With HSE06+D3, we obtain for C4H10F4SiS2 (space group P21/c) a crystallographic density D_x of 1.775 g/cc, an avg. NN distance r_NN of 1.287 Å, an a-axis length of 7.089 Å, a unit-cell parameter b of 11.18 Å, a unit cell dimension c of 11.92 Å and a conventional unit cell angle β of 116.3 deg. With rVV10, we obtain for C6H4BrNO (space group P21) (at p = 3 GPa) (remark: without LO-TO splitting) a maximum zone-center phonon frequency (no LO-TO splitting) of 3182 1/cm. Calculations on ordered MoS0.75Se0.25Te (space group P3m1) (-1.5% isotropic strain within the (0001) plane) with rev-vdW-DF2 yield a strain energy per atom of 6.631 meV per atom and an average in-plane stress (σ_xx + σ_yy)/2 (tensile > 0) of -3.230 GPa. Calculations on RbAlSe2O8 (space group P-3m1) (at p = 4 GPa) with DFT-r2SCAN yield an a-axis length of 5.216 Å, a unit cell dimension c of 7.251 Å, a crystallographic density D_x of 3.873 g/cc, an avg. NN distance r_NN of 1.751 Å, a shortest O–neighbor distance in the first coordination shell of 1.614 Å and a maximum distance from O to its first-shell neighbors of 1.635 Å. With DFT-HSE06, we obtain for LiScTi2O6 (space group R3) a calculated E_g of 5.0 eV. With AM05, we obtain for Sc2CrPd9 (space group P4/mmm) an electronic DOS in a window of about ±0.4 eV centered on the Fermi energy of 0.833 states/eV per atom, a spin polarization near the Fermi level of 25.90 % and a maximum site-projected spin moment of 2.912 μB. With DFT-PBEsol, we obtain for Co4PdPt (space group Cm) (treated as non-magnetic) an electronic DOS in a window of about ±0.4 eV centered on the Fermi energy of 2.257 states/eV per atom. Calculations on Bi4Sb2Se3 (space group P-3m1) with r2SCAN+D3(BJ) yield a hole conductivity effective mass (directional harmonic mean) of 0.163 m₀. With DFT-PBEsol, we obtain for V2RhAuNi8 (space group P-4m2) an E_f of -0.1 eV/atom. With DFT-PBEsol, we obtain for KTlZn2P2 (space group P-3m1) a hole conductivity effective mass (directional harmonic mean) of 0.190 m₀. Calculations on MgAl2O4 spinel (space group Fd-3m) (-1.5% biaxial strain in the (110) plane) with TASK yield a calculated E_g of 8.0 eV. With DFT-PBEsol, we obtain for ordered Mg0.25Hg0.75Se0.5Te0.5 (space group Cmm2) (remark: doubtful) an optical constant k at λ = 589 nm of 1.350. Calculations on ordered Mg0.5Cd0.5S (space group P3m1) (-1% isotropic strain within the (10-10) plane) with DFT-HSE06 yield a unit cell dimension c of 6.559 Å, a crystallographic density D_x of 3.494 g/cc, an avg. NN distance r_NN of 2.470 Å, a shortest Mg–neighbor distance in the first coordination shell of 2.445 Å, a maximum distance from Mg to its first-shell neighbors of 2.474 Å and a strain along the (10-10) plane normal of 1.054 %. Calculations on Ni3CuAl2 (space group P3m1) (-2.4% biaxial strain in the (11-20) plane) with DFT-PBEsol yield an electronic DOS in a window of about ±0.2 eV centered on the Fermi energy of 0.655 states/eV per atom, a strain energy per atom of 12.69 meV per atom and an average in-plane stress (σ_xx + σ_yy)/2 (tensile > 0) of -7.178 GPa. With PBE0, we obtain for ScAg2BiS4 (space group P2/m) a calculated E_g of 2.2 eV. As measured, unstrained PbSnO3 (Fd-3m) has a band gap of 2.8 eV (powder, UV-vis diffuse reflectance). Calculations on lead metastannate (PbSnO3) (space group C2/m) (+0.75% isotropic strain within the (001) plane) with rev-vdW-DF2 yield a calculated min. direct gap of 2.086 eV.